Calculations on half-Heusler MgNiSb (double counting: fixed, kelvin: 600, wavelength: 555) with r2SCAN+DMFT at 600 K with no U on the anions and a fixed double counting yield an energy gap of the paramagnetic phase in the DMFT optical-response calculation of 0.0 eV and a visible light transmittance of a 10 nm metal film (DMFT) of 64 %.
Calculations on K2Si2S5 in C2/c with r2SCAN+rVV10 yield a lowest zone-centre optical mode frequency of 33 cm^-1 and a frequency of the highest optical mode at the Γ point (LO–TO splitting included) of 647 cm^-1.
With a calculation of effective masses (r2SCAN on HSE06+D3's structure, without spin-orbit coupling), we obtain for AlSe in R3m an electron density-of-states effective mass of 1.19 m_0, a hole density-of-states effective mass of 1.15 m_0, an average hole effective mass of 0.50 m_0, a minimum energy separation to the next conduction band for states near the CBM of 1.43 eV, an electron effective mass in the lightest direction of 0.42 m_0 and a heaviest principal electron mass of 0.52 m_0.
With r2SCAN+U+rVV10, we obtain for K2TiHF7 in P2_1/m a bulk modulus K of 24 GPa.
With the Boltzmann equation for a metal (r2SCAN, scaled by Ziman's formula, with PBEsol's spin-orbit correction), we obtain for PdTe5 in P2/m a phonon contribution to the resistivity at 77 K from Ziman's formula with the r2SCAN functional and any spin-orbit coupling (SOC) correction of 11.59 μΩ·cm.
With DFT-r2SCAN, we obtain for Ta8W in I4/mmm a cell volume per atom of 17.7 Å³ per atom.
Calculations on the (20-21) surface of YMgIn in P-62m with DFT-r2SCAN yield a surface energy per unit area of 1.14 J/m^2.
With Boltzmann equation in r2SCAN, with K's mass set to 133, we obtain for KYTe2 in R-3m (temperature: 300, mass of: K, mass: 133.0) a share of κ_lat due to interband phonon tunnelling at 300 K (r2SCAN, Boltzmann equation, mass substitution on one element) of 2.93 %, a four-phonon contribution to the total scattering rate of heat-carrying phonons at 300 K with one element's mass modified (BTE, r2SCAN) of 12.2 %, a mean free path Λ_50 at which the normalized cumulative κ_lat reaches 0.5 (r²SCAN BTE, one element's mass modified, T = 300 K) of 13.0 nm, an a-axis lattice thermal conductivity κ_lat at 300 K with mass substitution on one element (r2SCAN, phonon BTE) of 2.30 W/m-K, a r2SCAN lattice thermal conductivity κ_lat in the b direction at 300 K from the Boltzmann transport equation with one element's mass altered of 2.30 W/m-K and a κ_L along c at 300 K (r2SCAN BTE, mass of one atomic species changed) of 1.53 W/m-K.
With r2SCAN+rVV10, we obtain for Hf2Te3 in P6_3/mmc a density of 8.50 g/cm^3, an energy above the convex hull of competing phases of 83 meV atom⁻¹, an atomization energy per atom of 5.01 eV per atom and a density of states at the Fermi level of 0.19 per eV per atom.
With DFT-r2SCAN, we obtain for Hf4FeN2 in Cmcm a bulk modulus K of 196 GPa.
Calculations on LaHo2S4 in Cmcm with DFT-r2SCAN yield a cell volume per atom of 23.7 Å³ per atom.
Calculations on ZrSnTe in P4/nmm with r2SCAN, for the best-conducting or the mean polarisation (remark: above a zero of ε1 at 0.77 eV that is too damped to count) yield an E_pl of the lowest plasmon mode (best-conducting or average polarization) of 17.26 eV.
Calculations on Mg2CoV2O8 in Cmce with r2SCAN+U yield an enthalpy of formation of -2.49 eV per atom.
With DFT-r2SCAN, we obtain for Sn2Te5 in C2/m an enthalpy of formation of -0.10 eV per atom.
Calculations on the (012) surface of Bi3TaO7 in P-1 with r2SCAN+rVV10 yield a surface energy per unit area of 0.68 J/m^2.
Calculations on Ag2ZnIn2S5 in C222_1 with DFT-HSE06 yield a computed E_g^dir of 1.74 eV.
Calculations on chalcopyrite ZnSnP2(102) surface with r2SCAN+rVV10 yield a surface energy per unit area of 1.01 J/m^2.
With DFT-r2SCAN, we obtain for CuMg14AlO16 in Pmmm a Λ at κ_cum/κ_L = 0.5 (r2SCAN phonon BTE, 300 K) of 23.4 nm, an isotope-pure κ_ph at T = 300 K, averaged over directions (BTE, r2SCAN) of 9.66 W/m-K and a four-phonon scattering fraction for heat-carrying modes at 300 K from the Boltzmann transport equation with r2SCAN of 17.5 %.
With DFT-r2SCAN, we obtain for W2Tc3Al in P4/mmm an enthalpy of formation of -0.27 eV per atom.
With Boltzmann equation in r2SCAN+rVV10, we obtain for Pb2Bi2Se4S in P-3m1 a wave-like tunneling fraction of the lattice thermal conductivity at 300 K from the Boltzmann transport equation with r2SCAN of 19.00 %, an average phonon linewidth-to-frequency ratio at 300 K from the Boltzmann transport equation with r2SCAN of 5.00 % and a direction-averaged lattice contribution to the thermal conductivity at 300 K from Boltzmann transport theory at the r2SCAN level of 1.29 W/m-K.
With r2SCAN+rVV10, we obtain for Cs2S5 in P2_12_12_1 a shear modulus of elasticity of 6 GPa and a modulus of elasticity in tension of 17 GPa.
With DFT-HSE06, we obtain for NaInTe2 in I4/mcm a computed band gap of 1.41 eV.
With r2SCAN+U, we obtain for sarcopside-type Ni3(PO4)2 in P21/c (remark: without scattering by spins) an a-axis lattice thermal conductivity κ_lat at 300 K (r2SCAN+U, phonon BTE) of 7.25 W/m-K, a r2SCAN+U phonon thermal conductivity in the b direction at 300 K from the Boltzmann transport equation of 10.24 W/m-K, a c-axis lattice thermal conductivity at 300 K from the Boltzmann transport equation with r2SCAN+U of 7.85 W/m-K, a largest eigenvalue of κ_lat (r2SCAN+U, phonon BTE, T = 300 K) of 10.24 W/m-K and an average lattice thermal conductivity of the isotopically pure crystal at 300 K (BTE, r2SCAN+U) of 8.51 W/m-K.
Calculations on Hf(SO4)2 in Pnma with Boltzmann equation in the hybrid HSE06 yield a wave-like tunneling fraction of κ_L at 300 K from the Boltzmann transport equation with HSE06 of 41.17 %, a κ_ph anisotropy ratio (max/min, 300 K, HSE06-BTE) of 1.39, a lowest directional lattice thermal conductivity at 300 K from the Boltzmann transport equation with HSE06 of 1.13 W/m-K, a mean relative phonon linewidth at 300 K (BTE, HSE06) of 7.36 % and an average lattice thermal conductivity at 300 K (HSE06) of 1.3 W/m-K.
Calculations on ScAlCO in R-3m with rev-vdW-DF2 yield a cell volume per atom of 11.7 Å³ per atom. Measurements on it find a volume of 11.55 Å³/atom (293 K, diffraction).
Calculations on SrHfN2 in P4/nmm with r2SCAN+rVV10 yield a density of 7.38 g/cm^3, an energy above the convex hull of competing phases of 16 meV atom⁻¹ and an atomization energy per atom of 6.24 eV per atom.
Calculations on Cu5Sn2 in Cmcm with DFT-r2SCAN yield a ρ × λ of 9.0 10⁻¹⁶ Ω m², a best-axis ρλ product of 8.2 10⁻¹⁶ Ω m², a resistivity–mean free path product along the least favorable axis of 11.1 10⁻¹⁶ Ω m² and a transport spin polarisation P_t (negative for minority spin) of 0.00 %.
Calculations on Sb2TeSe2 in R3m (temperature: 600, bands: hse06) with Boltzmann transport at a constant relaxation time (r2SCAN's bands fitted to HSE06's, with spin-orbit coupling) yield a S (undoped, T = 600 K) of 23 uV/K.
With DFT-r2SCAN, we obtain for Ba4Mo3O10 in Cmce (no spin) an enthalpy of formation of -2.58 eV per atom.
With DFT-HSE06, we obtain for α-BaZn2As2 a computed band gap of 0.82 eV. Experiment gives BaZn2As2 (tetragonal ThCr2Si2-type (beta), I4/mmm) a band gap of 0.23 eV (ceramic, four-probe dc conductivity).
Calculations on Ca5Al in Pnma with DFT-r2SCAN yield a total magnetic moment per atom of 0.07 Bohr magnetons per atom.
Calculations on GaGe3C3N in Pm with at 0 K, r2SCAN yield a largest clamped electro-optic coefficient of 0.60 pm/V, a largest clamped electro-optic figure of merit n³r/ε with ε along the field of 1.07 pm/V and a clamped n³r along the optimal direction of 11.1 pm/V.